| compound | symmetry | method | remark | result | experiment |
|---|---|---|---|---|---|
| TiSiO4 (titanium orthosilicate) | F-43m | PBEsol | - | Debye temperature from elastic constants 453.3 K | - |
| matlockite-type PbFBr | - | PBE | doubtful: it relaxed to a cell whose proportions differ from the given one's by over 8% | cell volume per atom 24 Å³ per atom | volume = 22.10 Å³/atom (diffraction) |